Computed values

AsMg6P3 [R-3m] by HSE06@PBE → computed energy band gap 1.23 eV
Ge4SSeTe2 [Pm], sheet, 2 layers by HSE06@PBE → computed energy band gap 0.69 eV
aluminum orthotantalate (AlTaO4) [Pbcn], (010) surface, thickness t = 17.1 Å by PBE0@PBE → computed energy band gap 5.87 eV
silicon(IV) oxide (SiO2) [Cc], (010) surface, thickness t = 13.1 Å by HSE06@PBE → computed energy band gap 3.56 eV; vs experiment: bulk SiO2 (α-quartz, P3121): band gap 8.9 eV
Cd4SSe2Te [P-42m] by HSE06@PBE → computed energy band gap 1.22 eV
SiGe3O8 [P3m1] by PBEsol0 → computed energy band gap 6.18 eV
In2SSe [P3m1] by PBE+D3(BJ) → computed energy band gap 0.52 eV
wurtzite cadmium(II) selenide [P63mc], (10-10) surface, thickness t = 11.2 Å by HSE06@PBE → computed energy band gap 1.92 eV; vs experiment: bulk CdSe (hexagonal, P63mc): band gap 1.75 eV (293 K)
α-GeSe [Pnma] by HSE06@PBE → computed energy band gap 1.15 eV; vs experiment: band gap 1.0 eV (single crystal, optical absorption)
InMg4Sb [R-3m], (11-20) surface, thickness t = 9.5 Å by DFT (PBEsol) → computed energy band gap 0.00 eV
GeSi3Ti2 [C2221], (110) surface, thickness t = 17.9 Å by DFT (PBEsol) → computed energy band gap 0.00 eV
Mg3O5Zn2 [C2/m] by HSE06+D4 → computed energy band gap 4.64 eV
thortveitite (Sc2Si2O7) [C2/m], (110) surface, 5.1 Å film by DFT (PBEsol) → computed energy band gap 3.69 eV
Pb3SSe2 [Immm], (001) surface, thickness t = 12.8 Å by HSE06 hybrid DFT → computed energy band gap 1.49 eV
ZnSe, (110) film, about 12 Å thick, with S for the outermost Se by HSE06@PBE → computed energy band gap 2.71 eV
Ba2HfO6Zr [P4/mmm] by r2SCAN meta-GGA → computed energy band gap 3.83 eV
WZ indium monophosphide, (11-20) surface, thickness t = 4.2 Å by HSE06@PBE → computed energy band gap 2.70 eV; vs experiment: InP (P63mc): band gap 1.42 eV (nanostructure, 300 K, photoluminescence)
PdScZn [Cmcm], (100) surface, thickness t = 4.3 Å by r2SCAN meta-GGA → computed energy band gap 0.00 eV
orthorhombic germanium(II) sulfide [Pnma] by HSE06@PBE → computed energy band gap 1.62 eV; vs experiment: band gap 1.74 eV (orthorhombic, 4.2 K)
monoclinic HfO2 [P21/c], (001) surface, 13.1 Å film by PW91 → computed energy band gap 3.78 eV; vs experiment: bulk HfO2 (monoclinic, P21/c): band gap 5.7 eV
MoSSe [P63mc], two-dimensional crystal, layer count 1 by HSE06@PBE → computed energy band gap 2.26 eV; vs experiment: MoSSe (P3m1): optical gap 1.78 eV (film, 1 layer, 0 K, photoluminescence of the neutral exciton)
AlAs6GaIn4 [Cm] by HSE06+D4 → computed energy band gap 0.86 eV
4H-SiC [P63mc], (10-10) surface, 8.0 Å film, hydrogen-capped by HSE06@PBE → computed energy band gap 3.77 eV; vs experiment: bulk SiC (4H, P63mc): band gap 3.3 eV (indirect)
GaIn3O6 [Cm] by PBE+D3(BJ) → computed energy band gap 1.04 eV
SSc4Se2Te3, two-dimensional crystal by DFT (PBE) → computed energy band gap 0.33 eV
Cs2I6PbSn [P4/m] by AM05 → computed energy band gap 1.04 eV; vs experiment: Cs2I6PbSn (alloy, Pnma): band gap 1.35 eV (film, optical absorption onset)
cobalt disilicide (CoSi2) [P4/mmm], (110) surface, thickness t = 5.7 Å by DFT (PBEsol) → computed energy band gap 0.00 eV
Mg5O6Zn [P31m] by HSE06@PBE → computed energy band gap 4.56 eV
alpha-plumbous oxide [P4/nmm], two-dimensional crystal, layer count 1 by r²SCAN+rVV10 → computed energy band gap 3.05 eV; vs experiment: bulk PbO (litharge (α, tetragonal), P4/nmm): band gap 1.9 eV
InNiPdSb [Pmn21], (100) surface, thickness t = 3.6 Å by r2SCAN meta-GGA → computed energy band gap 0.00 eV
GeSSeSn [R3m], (11-20) surface, thickness t = 4.0 Å by DFT (PBEsol) → computed energy band gap 1.08 eV
ilmenite-type LiNbO3 [R-3], (0001) surface, 4.7 Å film by optB88-vdW → computed energy band gap 4.02 eV; vs experiment: bulk LiNbO3 (R3c): optical gap 3.78 eV